wurtzite MgO (P63mc), In substituting for Mg, 1 in 18
functional: PBEsol
lattice parameter along the a axis: 3.311 Å
c-axis length: 5.124 Å
average bond length at the dopant site (4 nearest neighbors): 2.137 Å
relative change in volume per atom: 2.830 %

ZrSiC2 (P63mc)
functional: PBEsol
lattice parameter along the a axis: 3.353 Å
c-axis length: 10.83 Å

In3Ga2AlP6 (No. 8), Pb atom occupying a Ga lattice site (Pb_Ga) (site 2 of 2), on 1 of 6 sublattice sites
functional: r²SCAN
lattice parameter along the a axis: 13.41 Å
unit-cell parameter b: 4.059 Å
c-axis length: 11.46 Å
average bond length at the dopant site (4 nearest neighbors): 2.707 Å
relative change in volume per atom: 2.606 %

AlBN2 (No. 160)
functional: r²SCAN
lattice parameter along the a axis: 2.853 Å
c-axis length: 13.97 Å

KBiF6 (Ia-3)
functional: PBE
lattice parameter along the a axis: 10.66 Å
lab value: a = 10.34 Å (diffraction)

Sr2CoH6 (No. 225)
functional: PBE
lattice parameter along the a axis: 7.442 Å
density ρ: 3.872 g/cm³
mean nearest-neighbour (NN) spacing: 1.837 Å
shortest nearest-neighbor distance: 1.606 Å

RbInTe2, (101)-oriented film, around 8 Å in thickness
functional: PBEsol
lattice parameter along the a axis: 8.751 Å
unit-cell parameter b: 11.42 Å
mean nearest-neighbour (NN) spacing: 2.951 Å
z_max − z_min of the atomic positions: 6.756 Å

Sn4SeTe3 (No. 12)
functional: PBEsol
lattice parameter along the a axis: 14.55 Å
unit-cell parameter b: 4.391 Å
c-axis length: 7.578 Å
angle β between the conventional lattice vectors a and c: 99.88 deg

YAl2N3 (Cmc21)
functional: PBEsol
lattice parameter along the a axis: 10.12 Å
unit-cell parameter b: 5.747 Å
c-axis length: 5.106 Å

Zn2MgSe3 (P3m1), boron dopant on a zinc site (site 2 of 2), on 1 of 8 sublattice sites
functional: r²SCAN
lattice parameter along the a axis: 4.050 Å
c-axis length: 9.816 Å
average bond length at the dopant site (4 nearest neighbors): 2.166 Å
relative change in volume per atom: -2.667 %

B2 TiOs (Pm-3m)
functional: PBEsol
lattice parameter along the a axis: 3.061 Å
density ρ: 13.79 g/cm³
mean nearest-neighbour (NN) spacing: 2.651 Å
average distance from Os to its 8 nearest neighbors: 2.651 Å
lab value: a = 3.077 Å (B2)

As4P3Br3 (No. 8)
functional: PBE+D3(BJ)
lattice parameter along the a axis: 13.08 Å
unit-cell parameter b: 3.617 Å
c-axis length: 10.59 Å
density ρ: 4.208 g/cm³
mean nearest-neighbour (NN) spacing: 2.506 Å
angle β between the conventional lattice vectors a and c: 94.94 deg

SrAg2Si2 (I4/mmm)
functional: r²SCAN
lattice parameter along the a axis: 4.390 Å
c-axis length: 10.48 Å
lab value: a = 4.383, c = 10.464 Å (X-ray powder diffraction)

Y2PtZn (No. 123), Ga atom occupying a Zn lattice site (Ga_Zn), 25% Ga doping
functional: r²SCAN
lattice parameter along the a axis: 3.544 Å
c-axis length: 6.956 Å
average bond length at the dopant site (14 nearest neighbors): 3.272 Å
relative change in volume per atom: -0.173 %

Si3CGe2 (P3m1)
functional: PBEsol
lattice parameter along the a axis: 3.631 Å
c-axis length: 9.084 Å

B33 ZrNi (Cmcm), Mn substituting for Ni, 12.5% Mn
functional: PBEsol
lattice parameter along the a axis: 3.246 Å
unit-cell parameter b: 9.802 Å
c-axis length: 4.048 Å
average bond length at the dopant site (9 nearest neighbors): 2.652 Å
relative change in volume per atom: -0.375 %

rutile-type molybdenum(IV) oxide
functional: r²SCAN
lattice parameter along the a axis: 4.923 Å
c-axis length: 2.709 Å
density ρ: 6.473 g/cm³
mean nearest-neighbour (NN) spacing: 1.959 Å
shortest nearest-neighbor distance: 1.959 Å
lab value: a = 4.847, c = 2.814 Å (diffraction); MoO2 (rutile-type): density 6.47 g/cm³

sulvanite copper niobium selenide (No. 215), Hf atom occupying a Nb lattice site (Hf_Nb), on 1 of 4 sublattice sites
functional: r²SCAN
lattice parameter along the a axis: 5.678 Å
average bond length at the dopant site (4 nearest neighbors): 2.513 Å
relative change in volume per atom: 0.682 %

ZrGeTe (P4/nmm), Se substituting for Te, 1 in 8
functional: PBE
lattice parameter along the a axis: 3.855 Å
average bond length at the dopant site (9 nearest neighbors): 3.232 Å
relative change in volume per atom: -0.946 %

Ga6As5Bi (Cm)
functional: PBE
lattice parameter along the a axis: 13.79 Å
unit-cell parameter b: 4.148 Å
c-axis length: 11.80 Å

Ta5NbC6 (P2/m)
functional: PBE
lattice parameter along the a axis: 5.489 Å
unit-cell parameter b: 3.166 Å
c-axis length: 7.758 Å

PbCdI4 (No. 156)
functional: PBE+D3(BJ)
lattice parameter along the a axis: 4.368 Å
c-axis length: 13.95 Å

LuTe2 (No. 129)
functional: PBEsol
lattice parameter along the a axis: 4.349 Å
c-axis length: 8.585 Å
lab value: a = 4.222, c = 8.807 Å (Cu2Sb type)

CoPdSi (P-62m), Al substituting for Si (next to 6 Co and 3 Pd), 1 in 9
functional: PBEsol
lattice parameter along the a axis: 5.922 Å
c-axis length: 3.653 Å
average bond length at the dopant site (9 nearest neighbors): 2.411 Å
relative change in volume per atom: 0.786 %